Na2AlGaSe4 in I-42m, #121 / r2SCAN-L / mean atomic volume: 23 Å³ per atom
Pt2AgIn in P4/mmm / HSE06 hybrid DFT / incompressibility: 169 GPa
Sc2In2GaN5 in R-3m, #166 / r2SCAN meta-GGA (remark: doubtful) / mh* (harmonic average over directions): 0.669 m_0
SrCa3S4 in Cmmm / r2SCAN meta-GGA / mean atomic volume: 24 Å³ per atom
AlTe in Fm-3m, #225 / rev-vdW-DF2 / density of states N(E) averaged over approximately EF ± 0.2 eV: 0.441 states/eV per atom / Fermi velocity averaged over the Fermi surface: 9.933 10⁵ m/s / total-energy difference E − E_R3m: 130.5 meV per atom
HgZn2In2O6 in R3m, #160 / HSE06 hybrid DFT / calculated lowest direct bandgap: 1.292 eV
Ba2SrNa in Pmmm, #47 / DFT-LDA / lowest zone-centre optic mode frequency (negative when imaginary): 44.02 1/cm
rutile NbO2 / PBEsol+DMFT / calculated band gap Eg: 0.0 eV [lab value: NbO2 (I41/a): band gap 0.88 eV]
rock-salt SrO in Fm-3m, -0.8% uniaxial strain along [111] / PET-MAD-S 1.6 (machine-learned potential) / mean atomic volume: 17 Å³ per atom [lab value: unstrained SrO (Fm-3m): volume 14.99 Å³/atom (diffraction)]
InGaB2P3Sb in Cm, #8 / MACE-MPA-0 (machine-learned potential) (remark: doubtful: it relaxed to a cell whose proportions differ from the given one's by over 8%) / mean atomic volume: 18 Å³ per atom
Al3Ni2 in Immm, #71, +1% isotropic strain within the (100) plane / BEEF-vdW / mean atomic volume: 14 Å³ per atom
ScAlIn in F-43m, #216 / HSE06 hybrid DFT / C44: 39.81 GPa / ν_VRH: 0.256 / aggregate compressional wave velocity VP: 5.047 km s⁻¹ / shear sound speed (polycrystalline): 2.892 km s⁻¹ / elastic Debye temperature θD: 337.0 K